Calculated properties

Experimentally, SnHgCu2Se4 (I-42m) has a band gap of 0.17 eV (stannite, 300 K, direct). MS2 gives stannite SnHgCu₂Se₄ a computed band gap of 0.00 eV.
r2SCAN+SOC predicts that NbSc₂SrO₆ in R32, No. 155 has a total density of states (TDOS) at EF of 0.494 states/eV per atom.
PBE gives ScLuO₃ in P3m1, No. 156 a me* of 1.04 mₑ.
PET-OMat-S (machine-learned potential) gives SnCu₃CdSiO₈ in R3m, No. 160 (biaxially strained by -3% in the (0001) plane, cell otherwise fixed) a strain energy per atom of 20.90 meV/atom and an average in-plane stress (tensile positive) of -10.25 GPa.
When TiCu (P4/mmm) is measured, the volume is 14.08 Å³/atom (diffraction). EAM (force field) predicts that TiCu in P-6m2 (remark: doubtful: it relaxed to a cell whose proportions differ from the given one's by over 8%) has a V/N of 15.1 A^3/atom.
PBEsol predicts that Ga₄InAs₂Sb₃ in R3m, No. 160 has a crystal density of 5.518 g/cm³, a ⟨dNN⟩ of 2.550 Å, a lattice parameter a of 4.261 Å, a unit-cell edge length c of 52.18 Å and a mean bond length between the As site and its 4 nearest neighbours of 2.558 Å.
revPBE gives a two-dimensional crystal of HAlO₂ (uniaxially strained in-plane by +1.2%, normal to a shortest lattice vector) an orientationally averaged effective hole mass (harmonic average) of 0.787 mₑ, a strain energy per atom of 0.862 meV/atom and a 2D uniaxial stress σ (positive in tension) of 1.699 N/m.
PET-MAD-S 1.6 (machine-learned potential) gives Pb₂CuZr in P4/nmm, No. 129 (remark: without LO-TO splitting) a highest-frequency Γ mode without LO–TO splitting of 159 1/cm.
PBE+SOC predicts that a two-dimensional crystal of Sc₂Se₂Te (biaxial strain ε∥ = +2.4%) has a computed band gap of 1.03 eV.
Experimentally, SiO2 (phase not stated) has a band gap of 9.0 eV (indirect). HSE06@PBE predicts that β-quartz SiO₂ has a computed band gap of 7.45 eV.
GW (G₀W₀@PBE) gives SnHfS₂Se₂ in P3m1, No. 156 (biaxially strained by +2% in the (0001) plane, cell otherwise fixed) a computed band gap of 0.97 eV.
When unstrained BN (F-43m) is measured, the volume is 5.91 Å³/atom (diffraction). r2SCAN+rVV10 gives BN in P-6m2 (+3% biaxial strain in the (0001) plane) a V/N of 9.3 A^3/atom.
r²SCAN predicts that Zn₂Mg₂SeTe₃ in Fmm2, No. 42 (uniaxial strain ε = -1.5% along [100]) has a strain energy per atom of 1.179 meV/atom and a uniaxial stress (+ tensile, − compressive) of -0.849 GPa.
GLLB-SC gives GaInZn₂O₅ in P6₃/mmc, No. 194 ((0001) plane strained biaxially by +3%) an orientationally averaged effective hole mass (harmonic average) of 2.643 mₑ.
HSE06 gives a two-dimensional crystal of SnS (uniaxial strain of +3.2% parallel to the shortest primitive vector, no Poisson relaxation) (remark: doubtful: the k-points may have missed a band edge, or a crossing of bands) a computed lowest direct band-gap energy E_dir of 1.852 eV.
optB88-vdW predicts that Ga₂In₃As₅ in I4̄m2, No. 119 (biaxially strained by -1.5% in the (100) plane, cell otherwise fixed) has a strain energy per atom of 4.871 meV/atom and an average in-plane stress (tensile positive) of -1.994 GPa.
In the lab, NaBr (Fm-3m) shows a volume of 26.64 Å³/atom (diffraction). RPBE gives rock-salt NaBr in Fm3̄m, No. 225 a V/N of 29.6 A^3/atom.
r²SCAN predicts that Li₈SiGeO₈ in Amm2, No. 38 (remark: doubtful: it includes the strain energy of another functional's geometry) has a formation energy from the elements of -2.30 eV per atom.
LDA predicts that SiCl₃ in C2/m, No. 12 (strained +6.75% in shear between [010] and [100]) has a computed band gap of 4.59 eV.
HSE06@PBE predicts that Ge₂OF₂ in C2/m, No. 12 has a computed lowest direct band-gap energy E_dir of 4.302 eV.
LAK gives InBiSe₂Te in R3m, No. 160 a computed band gap of 0.74 eV.
SevenNet-l3i5 (machine-learned potential) gives Nb₂MgSr₃O₉ in P3̄m1, No. 164 (at the lattice parameters of Ba₃MgNb₂O₉) a min. optical phonon freq. at Γ (imag. as negative) of -61.24 1/cm.
Tersoff (force field) predicts that SiGe in P3m1, No. 156 (uniaxial strain ε = -0.5% along [11̄00]) has a strain energy per atom of 0.243 meV/atom and a uniaxial stress (+ tensile, − compressive) of -0.727 GPa.
LDA gives SnGe3Se4 in Pm (-1% uniaxial strain along [100]) a me* of 0.17 mₑ.